Calculations on Au1 H4 N1 S4 W1 (space group I-4, #82) with DFT (LDA) (remark: without LO-TO splitting) yield an ω_max(Γ) of 3164 cm-1.
Calculations on C4 Hf1 Nb1 Si2 (space group P3m1, #156) (-2.25% biaxial (0001) strain at constant perpendicular cell length) with MACE-MPA-0 (machine-learned potential) (remark: without LO-TO splitting) yield an ω_max(Γ) of 702 cm-1.
With DFT-r2SCAN, we obtain for Si7 Sn1 (space group Cm, #8) (remark: without LO-TO splitting) an ω_max(Γ) of 506 cm-1.
Calculations on Pd1 V1 (space group P4/mmm, #123) with DFT (LDA) (remark: without LO-TO splitting) yield an ω_max(Γ) of 245 cm-1.
Calculations on Cs2AgIrCl6 (space group Fm-3m) with DFT-r2SCAN (remark: without LO-TO splitting) yield an ω_max(Γ) of 322 cm-1.
Calculations on Ga1 Nb2 P1 (space group R-3m, #166) (in the Zr2GaP lattice) with DFT-PBEsol (remark: without LO-TO splitting) yield an ω_max(Γ) of 371 cm-1.
With PET-MAD-S 1.6 (machine-learned potential), we obtain for Bi2 Cd1 N4 Si1 (space group I-42m, #121) (pressurized to 10 GPa) (remark: without LO-TO splitting) an ω_max(Γ) of 802 cm-1.
With HISS, we obtain for SrCr2C2 (space group I4/mmm) (remark: doubtful; without LO-TO splitting) an ω_max(Γ) of 487 cm-1.
Calculations on Mg2 Mo1 O8 Sc2 W1 (space group C2/m, #12) (pressurized to 5 GPa) with DFT-HSE06 (remark: not the ground state; without LO-TO splitting) yield an ω_max(Γ) of 686 cm-1.
With DFT-r2SCAN, we obtain for Mg4 S1 Te3 (space group Cm, #8) (+2% biaxial (001) strain at constant perpendicular cell length) (remark: without LO-TO splitting) an ω_max(Γ) of 304 cm-1.
With PET-OMat-S (machine-learned potential), we obtain for Ag5Sn (space group P-62m) (+2% biaxial strain in the (0001) plane) (remark: without LO-TO splitting) an ω_max(Γ) of 145 cm-1.
Calculations on Cd1 Cu4 Sc1 (space group F-43m, #216) (+1.2% (110) biaxial strain) with PET-MAD-S 1.6 (machine-learned potential) (remark: without LO-TO splitting) yield an ω_max(Γ) of 299 cm-1.
With DFT-PBEsol, we obtain for C2 La1 N1 Sc2 (space group P-3m1, #164) (remark: without LO-TO splitting) an ω_max(Γ) of 493 cm-1.
Calculations on Ag1 As1 Sc2 Se2 (space group I-4m2, #119) with DFT-PBEsol (remark: without LO-TO splitting) yield an ω_max(Γ) of 269 cm-1.
With DFT-PBEsol, we obtain for In3P2Bi (space group I-4m2) (remark: without LO-TO splitting) an ω_max(Γ) of 292 cm-1.
With DFT (LDA), we obtain for Hg2 Se2 Te1 Zn1 (space group I-4m2, #119) (remark: without LO-TO splitting) an ω_max(Γ) of 200 cm-1.
With DFT-r2SCAN, we obtain for Bi2 Ge1 O5 (space group Cmc21, #36) (remark: without LO-TO splitting) an ω_max(Γ) of 855 cm-1.
Calculations on gahnite (zinc aluminate) (-1.5% strain applied along the [111] axis) with DFT-r2SCAN (remark: without LO-TO splitting) yield an ω_max(Γ) of 789 cm-1. As measured, unstrained ZnAl2O4 (Fd-3m) has a highest zone-centre phonon of 758 cm⁻¹ (single crystal, Raman).
With DFT-r2SCAN, we obtain for silver indium telluride (space group I-42m, #121) (+1% biaxial (110) strain at constant perpendicular cell length) (remark: without LO-TO splitting) an ω_max(Γ) of 207 cm-1. Measurements on unstrained AgInTe2 (I-42d) find a highest zone-centre phonon of 168 cm⁻¹ (far-infrared reflectivity).
With MACE-MPA-0 (machine-learned potential), we obtain for YNaSSe (space group Cmmm) (remark: without LO-TO splitting) an ω_max(Γ) of 302 cm-1.
Calculations on Cl1 Cs1 H1 Rb1 (space group R3m, #160) with DFT-PBEsol (remark: without LO-TO splitting) yield an ω_max(Γ) of 549 cm-1.
Calculations on kesterite Ag2ZnGeS4 with DFT-HSE06 (remark: without LO-TO splitting) yield an ω_max(Γ) of 381 cm-1.
Calculations on Ba3 La1 O4 (space group C2/m, #12) (-4.5% (001) biaxial strain) with DFT-PBEsol (remark: without LO-TO splitting) yield an ω_max(Γ) of 398 cm-1.
With DFT-HSE06, we obtain for Fe2 Pd1 Pt1 (space group P4/mmm, #123) (+2.4% (001) biaxial strain) (remark: without LO-TO splitting) an ω_max(Γ) of 226 cm-1.